Compound & Space group & Case & Theory & Mean atomic volume [Å^3/atom] & expt. \\
\hline
CrSi$_{2}$ & P6$_{4}$22 & - & PBE & 12 & volume = 12.02 Å³/atom (diffraction) \\
Br$_{2}$Cl$_{3}$F$_{3}$ & Cm & - & PBE+D3(BJ) & 23 & - \\
SnSeTe & Pm & - & PBE+D3(BJ) & 28 & - \\
Ga$_{2}$AlN$_{3}$ & I-4m2 & - & PET-OMat-S+D3(BJ) (machine-learned potential) & 11 & - \\
Ni5B & I4/mmm & - & PET-OMat-S (machine-learned potential) & 10 & - \\
HfNbN2 & C2/m & C2/m order & r2SCAN & 11 & - \\
TiSiO4 & P2 & +3% uniaxial strain along [001] & r²SCAN+D3(BJ) & 15 & - \\
CaPb2Zr3O9 & P4mm & -0.5% biaxial strain in the (001) plane & PET-MAD-S 1.6 (machine-learned potential) & 14 & - \\
GeSb$_{2}$Te$_{4}$ & I-4m2 & - & rev-vdW-DF2 & 33 & - \\
TaW & Cmmm & - & r2SCAN & 17 & - \\
tetragonal BaFe$_{2}$As$_{2}$ & I4/mmm & ε$_{biax}$ = +1% in the (001) plane & PBEsol & 19 & unstrained BaFe2As2 (I4/mmm): volume = 20.43 Å³/atom (293 K, diffraction) \\
GaAlNSb & R3m & - & PBE & 19 & - \\
Na$_{2}$In$_{2}$GeS$_{6}$ & Cc & under uniaxial strain of +0.75% in the [100] direction & PET-OMAD-S (machine-learned potential) & 25 & unstrained Na2In2GeS6 (Cc): volume = 25.07 Å³/atom (293 K, diffraction) \\
SnGe10Si & Pm & - & r2SCAN & 24 & - \\
CdSc2SnO6 & P-3m1 & - & r²SCAN+D3(BJ) & 13 & - \\
C11b WSi$_{2}$ & - & - & PBEsol & 13 & volume = 13.48 Å³/atom (diffraction) \\
TlVO$_{2}$F$_{2}$ & P2$_{1}$ & - & PBE+U & 17 & - \\
ZrNi2 & Fd-3m & - & PBEsol & 14 & volume = 13.78 Å³/atom (diffraction) \\
InGa3AlSb5 & Imm2 & - & MACE-MPA-0 (machine-learned potential) & 31 & - \\
Sn$_{3}$Ge$_{2}$SiN$_{8}$ & Pm & ε$_{biax}$ = +2% in the (001) plane & PBEsol & 14 & - \\
Ti$_{3}$N$_{2}$O$_{3}$ & Cm & ε$_{biax}$ = +1% in the (010) plane & PET-OMAD-S (machine-learned potential) & 11 & - \\
Co & Fm-3m & started as Fmmm & LDA & 10 & volume = 11.13 Å³/atom (diffraction) \\
Sc2InGaO6 & R3 & - & MACE-MPA-0 (machine-learned potential) & 12 & - \\
W4Se7S & Cm & -2% biaxial strain in the (001) plane & GFN1-xTB (tight binding) & 18 & - \\
Sn$_{2}$STe & P4/mmm & pressure: 2 GPa & MACE-MPA-0 (machine-learned potential) & 28 & - \\
LaYFe2O6 & R32 & - & MACE-MPA-0 (machine-learned potential) & 12 & - \\
Ba$_{2}$TiZrO$_{6}$ & Fm-3m & - & PBEsol & 14 & - \\
Cu2NiAg & F-43m & at 10 GPa & PBE & 12 & - \\
HfSi5N8 & I-4 & - & GFN1-xTB (tight binding) & 11 & - \\
Ge$_{2}$SiC & R3m & pressure: 12 GPa & PBEsol & 14 & - \\
Sr$_{2}$HfTiO$_{6}$ & Amm2 & ε$_{biax}$ = -3% in the (100) plane & MACE-MPA-0 (machine-learned potential) & 13 & - \\
In4BSc3N8 & P3m1 & - & revTPSS & 14 & - \\